Calculated properties

r2SCAN+rVV10 gives the thallium niobium chloride TlNbCl6 (R-3) a volume of 25.9 A^3/atom.
r²SCAN predicts that Sc2Ti3CN4 (R-3m) has a volume of 10.4 A^3/atom.
r²SCAN gives NaLi(BF4)2 (Pmma) a volume of 11.5 A^3/atom.
GGA-PBEsol gives CrB-type ZrNi a volume of 16.1 A^3/atom. In the lab, it shows a volume of 16.65 Å³/atom (diffraction).
GGA-PBEsol gives LaRePdH9 (P-6m2) a volume of 7.8 A^3/atom.
r²SCAN predicts that Na3PS4 (I-43m) has a volume of 21.2 A^3/atom. In the lab, Na3PS4 (P-421c) shows a volume of 21.44 Å³/atom (300 K, diffraction).
LDA predicts that the magnesium tin sulfide Mg2SnS4 (I4/mmm) has a volume of 19.4 A^3/atom.
r²SCAN predicts that the niobium cobalt rhodium boride Nb3Co2Rh4B6 (P1) has a volume of 10.7 A^3/atom.
r2SCAN+rVV10 predicts that RbK2Ba3P3 (Amm2) has a volume of 33.0 A^3/atom.
r²SCAN gives the scandium tantalum carbide ScTaC2 (C2/m) a volume of 11.6 A^3/atom.
r²SCAN predicts that the lead mercury oxide PbHgO3 (R3c) has a volume of 14.1 A^3/atom.
HSE06+D3 predicts that LiCd2BrCl4 (R3m) has a volume of 24.0 A^3/atom.
r2SCAN+rVV10 predicts that Ti2Nb2Hg (I4/mmm) has a volume of 17.7 A^3/atom.
r²SCAN predicts that FeCN2 (P6_3/mmc) has a volume of 10.2 A^3/atom. As measured, FeCN2 (P63/mmc) has a volume of 10.87 Å³/atom (293 K, diffraction).
r²SCAN gives Rb3VO(CO3)(O2)2 (Cm) a volume of 16.6 A^3/atom.
r2SCAN+rVV10 predicts that KHSe (R3m) has a volume of 24.9 A^3/atom.
r2SCAN+rVV10 predicts that RbZr2Pd2As3 (P-4m2) has a volume of 23.7 A^3/atom.
r2SCAN+rVV10 predicts that H4BN (Amm2) has a volume of 8.0 A^3/atom. In experiments on H4BN (Pbcm), the volume is 8.30 Å³/atom (180 K, diffraction).
r²SCAN gives the barium indium antimonide BaIn6Sb2 (P4/mmm) a volume of 30.0 A^3/atom.
r2SCAN+rVV10 gives Cs2Ag3BH4 (R3m) a volume of 21.7 A^3/atom.
r²SCAN gives LaAsTe (Pnma) a volume of 28.9 A^3/atom. As measured, it has a volume of 28.05 Å³/atom (153 K, diffraction).
r²SCAN gives the iron silicide Fe3Si (Pm-3m) a volume of 11.6 A^3/atom. Measurements on Fe3Si (Fm-3m) find a volume of 11.24 Å³/atom (diffraction).
r²SCAN gives the sodium barium nickel germanide Na3BaNiGe (P4/nmm) a volume of 32.2 A^3/atom.
r2SCAN+rVV10 predicts that the potassium silver selenide K3AgSe2 (R-3c) has a volume of 34.3 A^3/atom.
r²SCAN predicts that the rhenium beryllium boride Re2BeB (Amm2) has a volume of 10.3 A^3/atom.
r²SCAN gives Zr3In (I4/mmm) a volume of 22.5 A^3/atom. In experiments on Zr3In (Pm-3m), the volume is 22.18 Å³/atom (diffraction).
HSE06+D3 gives the scandium iodide ScI3 (R-3) a volume of 35.6 A^3/atom.
r²SCAN predicts that Pt3CuGa8 (Pm-3m) has a volume of 17.0 A^3/atom.
r2SCAN+rVV10 gives the platinum tin telluride Pt3Sn2Te2 (P-3m1) a volume of 22.1 A^3/atom.
r²SCAN predicts that natrite (Na2CO3) has a volume of 11.2 A^3/atom. Measurements on it find a volume of 11.39 Å³/atom (110 K, diffraction).
r2SCAN+rVV10 gives the barium tin sulfide BaSnS2 (Cc) a volume of 29.4 A^3/atom. Measurements on BaSnS2 (P21/c) find a volume of 28.57 Å³/atom (diffraction).
r²SCAN gives the aluminum titanium oxide AlTi2O5 (Cmcm) a volume of 10.8 A^3/atom.